{"formula": "Bi₂InSbTe₆", "case": "2D sheet", "xc": "r²SCAN", "theoretical band gap E_g [eV]": 0.77}
{"formula": "B1 AgCl", "case": "under biaxial strain of +3% in the (110) plane", "xc": "PBE0@PBE", "theoretical band gap E_g [eV]": 2.88, "observed": "unstrained AgCl (Fm-3m): band gap 3.2 eV (indirect)"}
{"formula": "ordered Al₀.₇₅Ga₀.₂₅N", "sg": "Pm3̄m, no. 221", "xc": "SCAN", "theoretical band gap E_g [eV]": 2.41, "observed": "Al0.75Ga0.25N (alloy, P63mc): band gap 5.2 eV (film, doped, 295 K, photoluminescence)"}
{"formula": "SrBiO2I", "sg": "Cmcm", "xc": "HSE", "theoretical band gap E_g [eV]": 3.82}